Simulation summary

Within DFT-r2SCAN, Pb4Sn4SeTe7 [R3m, #160] (under an applied pressure of 3 GPa) is found to have a theoretical direct band gap of 0.353 eV.
ordered Cd0.5Zn0.5Se [P3m1, #156] was studied in DFT-PBEsol, where its heat of formation equals -0.58 eV per atom.
Se [R-3m, #166] (under an applied pressure of 2 GPa) was studied in vdW-DF2, where its volume per atom equals 28.1 Å^3/atom. In experiments on Se (P21/c) at ambient pressure, the volume is 29.25 Å³/atom (150 K, diffraction).
Within DFT (LDA), RaCrS2 [P4/nmm, #129] ((001) plane strained biaxially by +1.5%) is found to have a volume per atom of 23.7 Å^3/atom.
Within PBEsol+D3, Mg6SSeTe4 [P3m1, #156] (+2.25% [0001]/[11-20] shear strain) is found to have a hole conductivity effective mass (directional harmonic mean) of 0.552 m_0.
MgNi4Ga3 [R-3m, #166] was studied in MACE-MPA-0 (machine-learned potential), where its bulk modulus B equals 135 GPa.
Fe3Pt2Ni3 [P-4m2, #115] was studied in SevenNet-l3i5 (machine-learned potential) (remark: without LO-TO splitting), where its highest phonon wavenumber at q = 0 (without LO–TO splitting) equals 217 cm-1.
BaSbO3 [C2/m, #12] (uniaxially strained by +2.25% along [001]) was studied in GLLB-SC, where its theoretical electronic band gap equals 1.71 eV. Experiment gives unstrained BaSbO3 (breathing-distorted cubic perovskite, Fm-3m) a smallest direct gap of 2.54 eV (powder, 300 K, diffuse reflectance spectroscopy).